1T-LiTiSe2 (P-3m1): theory against experiment

### Lattice constant a
| source | value | notes |
|---|---|---|
| DFT-PBEsol | 3.559 Å | calculated |
| expt. | 3.64 Å | 1T, nominal Li content, powder X-ray diffraction |
| expt. | 3.644 Å | - |

### Lattice constant c
| source | value | notes |
|---|---|---|
| DFT-PBEsol | 6.439 Å | calculated |
| expt. | 6.45 Å | powder X-ray diffraction |
| expt. | 6.48 Å | - |